Simulation summary

When perovskite NaMgF₃ [Pnma] is calculated with revPBE+D3, the volume is 12 Å³ per atom. In experiments on it, the volume is 11.15 Å³/atom (4 K, diffraction).
We ran G0W0@r2SCAN on zincblende ZnTe (lattice parameters and atomic positions from r2SCAN+rVV10) and found that its theoretical band gap is 2.6 eV. When it is measured, the band gap is 2.3 eV (zincblende).
When NaCl-type CaTe is calculated with revTPSS, the volume is 32 Å³ per atom. Experimentally, it has a volume of 31.93 Å³/atom (diffraction).
We ran optB86b-vdW on CsCl-type TlBr [Pm-3m] and found that its TO phonon at Γ is 43.6 cm⁻¹. In the lab, it shows a zone-centre TO phonon of 43 cm⁻¹ (table mostly at 300 K).
We ran B3LYP on triclinic K₂Mn(SO₄)₂·2H₂O [P1̄] and found that its theoretical least direct gap is 6.06 eV.
When zinc-blende AlP [F-43m] is calculated with r2SCAN+rVV10, the highest phonon at Γ with LO-TO splitting is 503 cm⁻¹ and the LO phonon at Γ is 503 cm⁻¹. Experiment gives AlP (F-43m) a zone-centre LO phonon of 62.1 meV, or 501 cm⁻¹ (zincblende).
When orthorhombic SrB₄O₇ [Pmn2₁] is calculated with RPBE, the lattice constant a is 10.936 Å, the lattice constant b is 4.512 Å and the lattice constant c is 4.322 Å. When SrB4O7 (Pmn21) is measured, a = 10.724, b = 4.447, c = 4.239 Å (diffraction, on the paper's own axes).
When tetragonal CeVO₄ [I4₁/amd] is calculated with r2SCAN+D3, the net magnetic moment is 0.2 μB per atom.
When spinel Tm₂CdS₄ is calculated with r²SCAN, the lattice constant a is 11.113 Å. Measurements on it find a = 11.085 Å (experimental value from ICSD).
We ran BEEF-vdW on CdI2-type MgI₂ and found that its lattice constant a is 4.240 Å and its lattice constant c is 7.315 Å. As measured, it has a = 4.14 Å (CdI2 type).
When scheelite-type SrMoO₄ [I4₁/a] (r²SCAN-relaxed geometry) is calculated with G0W0@PBE, the theoretical band gap is 6.1 eV.
We ran G0W0 and the Wannier-Mott model, for the lowest exciton, which may be dark or indirect on hexagonal Hg₃AsS₄Br [P6₃mc] (r²SCAN-relaxed geometry) (remark: estimated for the indirect exciton, with the direct one at 2.81 eV, and with the binding by the Wannier–Mott model) and found that its theoretical optical gap is 2.55 eV. Experimentally, it has an optical gap of 2.43 eV (taken as an indirect gap, at room temperature, from a Tauc plot of absorption, on a single crystal).
When α-Cr is calculated with r2SCAN+rVV10, the lattice constant a is 2.945 Å. As measured, it has a = 2.89 Å (α, bcc, Pd-containing alloy, lattice constant unchanged from pure Cr).
When wurtz-stannite Cu₂CdSiS₄ (r²SCAN-relaxed geometry) is calculated with r2SCAN0, the theoretical least direct gap is 3.27 eV. In experiments on it, the band gap is 2.45 eV (orthorhombic).
When Si-I is calculated with revPBE, the electronic permittivity is 12.8. Experiment gives it an electronic permittivity of 12.1.
When Ti4O7 [P-1] is calculated with r2SCAN+rVV10, the spin moment of Ti is 0.36 μB.